crystal & symmetry & case & functional & remark & top zone-centre optical mode [1/cm] & measured \\
\hline
ordered Hf₀.₂₅Zr₀.₂₅Ti₀.₅O₂ & No. 8 & uniaxially strained by -3% along [010] & r2SCAN meta-GGA & without LO-TO splitting & 866 & - \\
monoclinic indium monoselenide & - & - & r²SCAN+rVV10 & without LO-TO splitting & 220 & InSe (gamma (layered), R3m): highest zone-centre phonon = 227 cm⁻¹ (Raman) \\
C1 N1 Zr2 & No. 123 & (100) in-plane biaxial strain of -1.5% & PET-MAD-S 1.6 (machine-learned potential) & without LO-TO splitting & 514 & - \\
SrSnS3 & P63mc & - & DFT (PBE) & without LO-TO splitting & 341 & - \\
Cd1 Ge1 Li2 Se4 & No. 121 & - & r2SCAN meta-GGA & without LO-TO splitting & 356 & - \\
w-BN & P63mc & +3% uniaxial strain along [0001], other dimensions held & PBEsol+D3(BJ) & without LO-TO splitting & 1101 & unstrained BN (hexagonal, AA' stacking, P63/mmc): highest zone-centre phonon = 1366 cm⁻¹ (Raman spectroscopy) \\
In2 La1 Sn1 & No. 123 & - & PET-MAD-S 1.6 (machine-learned potential) & without LO-TO splitting & 130 & - \\
molybdenum disulfide & - & 2D slab, uniaxially strained by +2% along a shortest lattice vector, transverse dimensions unchanged & DFT (PBE) & without LO-TO splitting & 454 & - \\
platinum disulfide & No. 227 & constrained to the SnS₂ lattice & DFT (PBE) & without LO-TO splitting & 329 & PtS2 (P-3m1): highest zone-centre phonon = 343 cm⁻¹ (film, Raman) \\
wurtzite indium phosphide & No. 186 & uniaxially strained by +3% along [0001] & DFT (PBE) & without LO-TO splitting & 300 & unstrained InP (zinc blende (B3), F-43m): highest zone-centre phonon = 306.9 cm⁻¹ (confocal micro-Raman) \\
Zn3InAlO6 & R3m & +1% uniaxial strain along [0001] & PET-MAD-S 1.6 (machine-learned potential) & without LO-TO splitting & 703 & - \\
KSnPBr2 & P-6m2 & - & r2SCAN meta-GGA & without LO-TO splitting & 352 & - \\
Bi5GaSe4Te5 & P3m1 & - & GFN1-xTB (tight binding) & without LO-TO splitting & 219 & - \\
Cu2 Na1 & No. 227 & - & PET-OMat-S (machine-learned potential) & without LO-TO splitting & 237 & - \\
hcp nickel & No. 194 & - & DFT-LDA & without LO-TO splitting & 317 & - \\
ordered W₀.₅Mo₀.₅O₃ & No. 38 & (001) in-plane biaxial strain of -1% & CHGNet 0.3.0 (machine-learned potential) & without LO-TO splitting & 917 & - \\
Cd1 Pb1 Se1 Te1 & No. 160 & at 8 GPa & DFT (PBE) & without LO-TO splitting & 149 & - \\
GaAlAsSb & P3m1 & on the lattice of GaAlPSb & SevenNet-0 (machine-learned potential) & without LO-TO splitting & 302 & - \\
Al3 Rh1 & No. 221 & uniaxially strained by -1% along [111] & DFT (PBEsol) & without LO-TO splitting & 374 & - \\
As1 F1 K4 & No. 166 & - & PET-MAD-S 1.6 (machine-learned potential) & without LO-TO splitting & 349 & - \\
In1 Sn1 & No. 221 & - & DFT (PBEsol) & without LO-TO splitting & 90 & - \\
Ag1 B4 Ge1 & No. 47 & - & MACE-MPA-0 (machine-learned potential) & without LO-TO splitting & 519 & - \\
C1 Hg1 Se1 Si1 & - & 2D slab, isotropic in-plane strain of +1.5% & PET-OMAD-S (machine-learned potential) & without LO-TO splitting & 778 & - \\
ordered W₀.₄Mo₀.₆ & No. 69 & - & PET-OMAD-S (machine-learned potential) & without LO-TO splitting & 247 & - \\